According to GGA-PBEsol, Cu3Ir4Fe2 [C2/m] has a net magnetic moment of 0.57 μB/atom. According to PET-OMat-S+D3(BJ) (machine-learned potential), Zr2I5Cl [Amm2] has a volume of 35.4 Å³/atom. According to HISS, InAu3 [Pmmn] has a volume of 18.3 Å³/atom. In experiments on it, the volume is 17.98 Å³/atom (diffraction). According to ωB97X, lanthanum ferrite (LaFeO3) [Imma] has a calculated band gap of 8.52 eV. According to HSE, Al2WTi2 [C2/m] has a calculated band gap of 0.00 eV. According to r²SCAN, Cd5Se2Te3 [Immm] has a volume of 26.1 Å³/atom. According to DFT-LDA, HfSiC2 [P6_3mc] has a hole mass (harmonic mean over directions) of 0.395 m_e. At the GGA-PBEsol level, V3MgN [Pm-3m] (on the lattice of MgTi3N) shows a bulk modulus of 98 GPa. At the DFT-LDA level, CrSbO4 [Cmmm] shows a volume of 10.7 Å³/atom. At the r²SCAN level, VNiO4 [C2/m] (+3% uniaxial strain along [010], other dimensions held) shows a mean distance to the nearest neighbour of 1.767 Å, a shortest distance from V to its first shell of neighbours of 1.624 Å and a longest distance from V to its first shell of neighbours of 1.700 Å. According to MACE-MPA-0 (machine-learned potential), Sc4STe5 [C2/m] has a bulk modulus of 30 GPa. According to HSE, PbSnBe2Sb4 [I-4] has a calculated band gap of 0.00 eV. At the GGA-PBEsol level, Pb3Ag7 [C2/m] shows a density of states within about 0.2 eV of the Fermi level of 0.309 states/eV per atom. At the rMGGAC level, NbMnBa2O6 [Fm-3m] (spins ferromagnetic) shows a net magnetic moment of 0.40 μB/atom. At the r²SCAN level, WAu3 [P63/mmc] shows a volume of 17.1 Å³/atom. According to GGA-PBEsol, Pb2OPo [P4/nmm] (remark: doubtful) has a mean electron effective mass of 0.41 m_e.